First-principles data

In experiments on NiSi (orthorhombic, Pnma), the density is 5.92 g/cm³ (theoretical density). nickel monosilicide (NiSi) (space group Fm-3m) was studied in DFT-PBEsol, where its crystal density equals 5.610 g/cm³, its mean NN distance equals 2.342 Å, its lattice constant a equals 4.684 Å and its shortest distance between nickel and a neighbouring atom equals 2.342 Å.
Within DFT-PBEsol, Cu1 O1 Se1 V1 (space group Pmm2) is found to have a crystal density of 6.027 g/cm³, a mean NN distance of 2.043 Å, a lattice constant a of 3.548 Å, a b-axis lattice constant of 3.759 Å, a c-axis lattice parameter of 4.327 Å and a mean distance d_avg of the 4 nearest atoms from the O site of 1.968 Å.
Ge1 S4 Sb1 Sc1 (space group I-4m2) was studied in DFT-PBEsol, where its crystal density equals 4.095 g/cm³, its mean NN distance equals 2.588 Å, its lattice constant a equals 5.312 Å, its c-axis lattice parameter equals 10.56 Å and its mean distance d_avg of the 6 nearest atoms from the Sc site equals 2.622 Å.
Within DFT-PBEsol, As1 Be2 Li2 Sb1 (space group P-6m2) is found to have a crystal density of 3.718 g/cm³, a mean NN distance of 2.487 Å, a lattice constant a of 3.944 Å, a c-axis lattice parameter of 7.578 Å and a mean distance d_avg of the 12 nearest atoms from the Li site of 2.963 Å.
In experiments on ScAg (Pm-3m), a = 3.412 Å (CsCl type, 298 K). B2 ScAg was studied in DFT-PBE, where its crystal density equals 6.250 g/cm³, its mean NN distance equals 2.977 Å, its lattice constant a equals 3.437 Å and its mean distance d_avg of the 8 nearest atoms from the Ag site equals 2.977 Å.
When CoGa2O4 (Fd-3m) is measured, a = 8.326 Å (spinel, single crystal). CoGa2O4 (space group Fd-3m) was studied in DFT-r2SCAN (remark: not the ground state), where its crystal density equals 6.011 g/cm³, its mean NN distance equals 1.980 Å, its lattice constant a equals 8.339 Å and its mean distance d_avg of the 6 nearest atoms from the Ga site equals 1.992 Å.
When CuGaO2 (R-3m) is measured, the density is 6.034 g/cm³ (X-ray). 2H-copper gallium oxide (space group P63/mmc) was studied in DFT-PBEsol, where its crystal density equals 6.297 g/cm³, its mean NN distance equals 1.878 Å, its lattice constant a equals 2.971 Å, its c-axis lattice parameter equals 11.41 Å and its mean distance d_avg of the 6 nearest atoms from the Ga site equals 1.991 Å.
Within DFT-PBE, K4Br3Cl (space group Pm-3m) is found to have a crystal density of 2.459 g/cm³, a mean NN distance of 3.315 Å, a lattice constant a of 6.630 Å and a mean distance d_avg of the 6 nearest atoms from the K site of 3.315 Å.
antiperovskite MnFe3N (-1% strain applied along the [110] axis) was studied in DFT-PBEsol, where its crystal density equals 7.452 g/cm³, its mean NN distance equals 2.025 Å, its min. N–1NN distance equals 1.873 Å, its distance from N to its farthest first-shell neighbor equals 1.877 Å and its average transverse strain equals 0.417 %.
Within DFT-r2SCAN, Nb1 O6 Pb2 Zr1 (space group P4/mmm) (Pmmm initial structure) is found to have a crystal density of 8.295 g/cm³, a mean NN distance of 2.210 Å, a lattice constant a of 4.111 Å, a c-axis lattice parameter of 8.227 Å and a shortest distance between lead and a neighbouring atom of 2.906 Å.
O7 Te1 Zr4 (space group Pmm2) was studied in DFT-PBEsol, where its crystal density equals 5.949 g/cm³, its mean NN distance equals 2.106 Å, its lattice constant a equals 3.494 Å, its b-axis lattice constant equals 3.769 Å, its c-axis lattice parameter equals 12.81 Å and its mean distance d_avg of the 2 nearest atoms from the Te site equals 2.771 Å.
S1 Se1 W1 (space group R3m) was studied in r2SCAN+D3(BJ) (remark: doubtful), where its crystal density equals 8.501 g/cm³, its lattice constant a equals 3.233 Å and its c-axis lattice parameter equals 19.09 Å.
Measurements on unstrained Co (fcc, Fm-3m) find a density of 8.8 g/cm³ (298 K). Co (space group Fm-3m) (-1% uniaxial strain along [110]) was studied in DFT-PBEsol, where its crystal density equals 9.476 g/cm³, its mean NN distance equals 2.424 Å, its min. Co–1NN distance equals 2.424 Å, its distance from Co to its farthest first-shell neighbor equals 2.449 Å and its average transverse strain equals 0.259 %.
In experiments on TiNi2Ga (Fm-3m), a = 5.88 Å (diffraction). L21 TiNi2Ga was studied in DFT-r2SCAN, where its crystal density equals 7.859 g/cm³, its mean NN distance equals 2.526 Å, its lattice constant a equals 5.834 Å and its mean distance d_avg of the 8 nearest atoms from the Ga site equals 2.526 Å.
Al2 As5 Ga2 In1 (space group R3m) was studied in DFT-PBEsol, where its crystal density equals 4.752 g/cm³, its mean NN distance equals 2.469 Å, its lattice constant a equals 4.068 Å, its c-axis lattice parameter equals 49.94 Å and its mean distance d_avg of the 4 nearest atoms from the As site equals 2.494 Å.
Cu2 O4 Sn1 (space group Fd-3m) was studied in DFT-PBEsol, where its crystal density equals 6.502 g/cm³, its mean NN distance equals 2.019 Å, its lattice constant a equals 8.586 Å and its mean distance d_avg of the 6 nearest atoms from the Cu site equals 2.069 Å.